Simulation summary

## cubic Laves phase yttrium dialuminide
PBEsol results
single-crystal elastic constant C33: 182 GPa
single-crystal elastic constant C44: 59.9 GPa
single-crystal elastic constant C66: 59.9 GPa

## Ta4AlC3 MAX phase
HSE06 results
single-crystal elastic constant C33: 401 GPa
single-crystal elastic constant C44: 189 GPa
single-crystal elastic constant C66: 161 GPa

## half-Heusler titanium cobalt antimonide
PBE results
single-crystal elastic constant C33: 260 GPa
single-crystal elastic constant C44: 68.3 GPa
single-crystal elastic constant C66: 68.3 GPa

## Be3Al2Si6O18 beryl
r2SCANh results
single-crystal elastic constant C33: 296 GPa
single-crystal elastic constant C44: 67.2 GPa
single-crystal elastic constant C66: 92.0 GPa
expt.: C33 280 GPa (beryl), C44 66.1 GPa (hexagonal, single crystal, 298 K), C66 86.6 GPa (beryl, single crystal, bending and twisting rods)

## chalcopyrite ZnSnP2 [I-42d]
vdW-DF-cx results
single-crystal elastic constant C33: 108 GPa
single-crystal elastic constant C44: 51.9 GPa
single-crystal elastic constant C66: 51.9 GPa

## trigonal catangasite [P321]
rev-vdW-DF2 results
single-crystal elastic constant C33: 216 GPa
single-crystal elastic constant C44: 28.5 GPa
single-crystal elastic constant C66: 38.5 GPa
expt.: C33 227.3 GPa (296 K, at constant electric field), C44 41.7 GPa (296 K, at constant electric field), C66 40.6 GPa (impedance and pulse-echo)

## hexagonal titanium aluminum carbide 312 [P63/mmc]
HSEsol results
single-crystal elastic constant C33: 344 GPa
single-crystal elastic constant C44: 143 GPa
single-crystal elastic constant C66: 167 GPa

## goslarite (ZnSO4·7H2O)
revPBE+D3 results
single-crystal elastic constant C33: 34.9 GPa
single-crystal elastic constant C44: 12.0 GPa
single-crystal elastic constant C66: 18.6 GPa

## hcp erbium metal
r2SCANh results
remark: perhaps far from converged in the k-mesh
single-crystal elastic constant C33: 97.2 GPa
single-crystal elastic constant C44: 34.2 GPa
single-crystal elastic constant C66: 32.6 GPa
expt.: C33 84.7 GPa (295 K, measured values compiled by Hearmon), C44 27.53 GPa (hcp, 300 K)

## rock-salt MgS [Fm-3m]
optB88-vdW results
single-crystal elastic constant C33: 146 GPa
single-crystal elastic constant C44: 56.6 GPa
single-crystal elastic constant C66: 56.6 GPa

## orthorhombic calcium tin oxide
PBE0 results
single-crystal elastic constant C33: 272 GPa
single-crystal elastic constant C44: 82.7 GPa
single-crystal elastic constant C66: 100 GPa

## CsCl-type TiCo
optB86b-vdW results
single-crystal elastic constant C33: 248 GPa
single-crystal elastic constant C44: 64.8 GPa
single-crystal elastic constant C66: 64.8 GPa
expt.: C44 68 GPa (rectangular parallelepiped resonance)

## chalcopyrite copper gallium disulfide
optB86b-vdW results
single-crystal elastic constant C33: 111 GPa
single-crystal elastic constant C44: 48.8 GPa
single-crystal elastic constant C66: 49.0 GPa

## orthorhombic samarium orthoaluminate [Pnma]
PBE results
single-crystal elastic constant C33: 362 GPa
single-crystal elastic constant C44: 133 GPa
single-crystal elastic constant C66: 141 GPa

## AlB2-type zirconium diboride [P6/mmm]
HSEsol results
single-crystal elastic constant C33: 484 GPa
single-crystal elastic constant C44: 283 GPa
single-crystal elastic constant C66: 284 GPa
expt.: C33 436 GPa (hexagonal), C44 248 GPa (hexagonal), C66 255.4 GPa (single crystal, 300 K, rectangular parallelepiped resonance)

## skutterudite LaRu4P12
PBE results
single-crystal elastic constant C33: 291 GPa
single-crystal elastic constant C44: 103 GPa
single-crystal elastic constant C66: 103 GPa